First-principles data

1. monoclinic ordered KTa0.5Nb0.5O3 in Cm, No. 8: HSE06 calculated smallest valence-to-conduction band separation at the same k-point 3.97 eV, calculated SOC-corrected band gap 3.67 eV, theoretical density 5.80 g/cm3, decomposition energy ΔEd (compound minus competing phases) 1 meV atom⁻¹ [experiment: KTa0.5Nb0.5O3 (alloy): band gap = 3.6 eV]
2. orthorhombic Ag1 Na2 Sb1 in Cmcm, No. 63: r²SCAN+rVV10 calculated Eg 0.83 eV
3. UO2(SO4) in P21/c, (001) surface: r²SCAN+rVV10 surface energy 0.55 J/m^2
4. Ta5MoTe4 in Cmmm: r²SCAN intrinsic resistivity at 300 K 51.3 micro-ohm cm
5. MnSn3O8 in Pmmm: r²SCAN+rVV10 mean atomic volume 11.3 Å³ per atom
6. orthorhombic GeO2 (germania) in Pbca, No. 61: G0W0@r²SCAN calculated G₀W₀ quasiparticle band gap 4.93 eV [experiment: GeO2 (rutile, P42/mnm): band gap = 4.68 eV]
7. Cd2BeTe3 in P21/c: HSE06 with spin-orbit coupling where it matters, averaged at 300 K, over all directions HSE06 mean hole effective mass mh* 0.65 m_0
8. triclinic In3 S12 Sc7 in P-1, No. 2: r²SCAN+rVV10 mean atomic volume 22.0 Å³ per atom
9. cubic Co1 Ge1 Ta1 in F-43m, No. 216: r²SCAN theoretical density 11.45 g/cm3, decomposition energy ΔEd (compound minus competing phases) -206 meV atom⁻¹, atomisation energy per atom 5.96 eV per atom
10. Fe2AlB2 in P4/mbm: r²SCAN maximum magnetic moment on an individual atom 1.57 μ_B, spontaneous magnetization 0.79 T, magnitude of the spin polarisation of the Fermi-level density of states 79 %, energy by which FM order is favored over the best competing order 15 meV per magnetic atom [experiment: Fe2AlB2 (Cmmm): ordered moment = 1.19 μB (powder, for Fe, 2 K, saturation magnetization per Fe atom); FeAl0.5B (alloy, Cmmm): saturation moment per atom = 0.488 μB (5 K, SQUID saturation magnetization)]
11. monoclinic N8 Si5 Sr2 in Cc, No. 9: HSE06 calculated smallest valence-to-conduction band separation at the same k-point 4.86 eV [experiment: N8 Si5 Sr2 (Pmn21): optical gap = 4.4 eV (approximate, reflection spectrum)]
12. LiAg24Ca7F48 in Cm: r²SCAN formation energy per atom -2.02 eV per atom
13. Pd11Au2Hg2InSb2 in Cmmm: r²SCAN mean atomic volume 16.7 Å³ per atom
14. rhombohedral C16 Ca7 O48 Os1 Zn8 in R-3, No. 148: r²SCAN elastic shear modulus 44 GPa, Young's modulus E 116 GPa
15. KPt4Cu in P-6m2, (21-31) surface: r²SCAN surface energy 1.36 J/m^2
16. La2MgPtO6 in P21/c: r²SCAN+rVV10 mean atomic volume 12.3 Å³ per atom
17. tetragonal Cs1 Sn1 Te2(1 0 1) surface in P4/nmm, No. 129: r²SCAN+rVV10 (remark: perhaps lowered by a distortion) surface energy 0.14 J/m^2
18. trigonal Cl1 F1 H1 O3 Y3 in P-3m1, No. 164: r²SCAN+rVV10 bulk modulus K 56 GPa
19. La12Cu11MnO36 in P-1: HSE06 mean atomic volume 11.5 Å³ per atom
20. tetragonal Ag1 Al2 Cu1 S4 in I-4, No. 82: HSE06 magnetic moment per atom 0.00 μ_B/atom
21. Nd5B4C4S5 in Cmce: r²SCAN+rVV10 elastic shear modulus 67 GPa, Young's modulus E 169 GPa
22. orthorhombic ordered Ta1.5Nb0.5Si(1 1 3) surface in Cmmm, No. 65: r²SCAN surface energy 2.67 J/m^2
23. orthorhombic perovskite neodymium cobaltate: DD-r²SCANH (remark: 4f levels left out) calculated Eg 2.35 eV
24. Li3RaBa2Y2BiO9 in C2221: r²SCAN magnetic moment per atom 0.00 μ_B/atom
25. rhombohedral Co1 O56 P7 Pb21 V6 in R3, No. 146: r²SCAN+rVV10 mean atomic volume 14.1 Å³ per atom
26. tetragonal Al1 Li1 Mg2 Te4 in I-42m, No. 121: an optimally tuned hybrid (PBE-based, with a spin-orbit correction) calculated lowest direct band gap minus fundamental band gap from the optimally tuned hybrid 0.00 eV
27. rhombohedral Mg45 Sc1 Y12 in R-3m, No. 166: r²SCAN formation energy per atom -0.07 eV per atom
28. tetragonal ordered In0.25Ga0.75As(0 0 1) surface in I-42m, No. 121: r²SCAN+rVV10 surface energy 0.99 J/m^2
29. triclinic Au1 Cl4 H1 K6 O12 Pt2 S4 in P1, No. 1: r²SCAN formation energy per atom -1.53 eV per atom
30. ScZrC in P4/nmm: r²SCAN (remark: the magnetic order is undecided) maximum magnetic moment on an individual atom 0.21 μ_B, spontaneous magnetization 0.13 T, magnitude of the spin polarisation of the Fermi-level density of states 28 %, energy by which FM order is favored over the best competing order 1 meV per magnetic atom
31. CuIn31P31I in R3m: PBEsol theoretical density 4.80 g/cm3, decomposition energy ΔEd (compound minus competing phases) 18 meV atom⁻¹
32. orthorhombic Al1 Ba1 La1 S5 Sr1 in Ima2, No. 46: PBEsol ΔSCF, scaled to measurement estimated energy of the first Ce³⁺ 4f–5d absorption band 2.80 eV